[PET-OMat-S (machine-learned potential)] Mn1 O2 Sr2 Te2 Zn1 (Cm, monoclinic): mean atomic volume = 24.7 Å³ per atom
[HISS] C4 Cd5 Mg3 (P-43m, cubic): mean atomic volume = 14.9 Å³ per atom
[PET-OMat-S (machine-learned potential)] Pb2Ge7Si3 (P3m1): mean atomic volume = 25.8 Å³ per atom
[PET-MAD-S 1.6 (machine-learned potential)] BaSrZn (F-43m): mean atomic volume = 41.9 Å³ per atom
[BEEF-vdW] C2 Ge1 Sn3 (Cm, monoclinic): mean atomic volume = 20.6 Å³ per atom
[HSE] Mg2 O3 S3 Sc1 W1 (P1, triclinic): mean atomic volume = 15.7 Å³ per atom
[GGA-PBEsol] delafossite CuGaO2, at 10 GPa: mean atomic volume = 10.3 Å³ per atom [lab value: CuGaO2 (R-3m) at ambient pressure: volume = 11.32 Å³/atom (diffraction)]
[GGA-PBEsol] TbMnCoSi2 (I-4m2): mean atomic volume = 14.6 Å³ per atom
[PET-OMAD-S (machine-learned potential)] Ag2GaBSe2S2 (C2): mean atomic volume = 19.7 Å³ per atom
[PET-OMAD-S (machine-learned potential)] Bi2S3 (R-3c): mean atomic volume = 27.0 Å³ per atom [lab value: Bi2S3 (Pnma): volume = 25.11 Å³/atom (diffraction)]
[GGA-PBEsol] Ge2 O8 Ti1 Zr1 (Immm, orthorhombic), at 10 GPa: mean atomic volume = 10.1 Å³ per atom
[r²SCAN] Pt (Cmcm, orthorhombic): mean atomic volume = 15.5 Å³ per atom [lab value: Pt (Fm-3m): volume = 15.08 Å³/atom (diffraction)]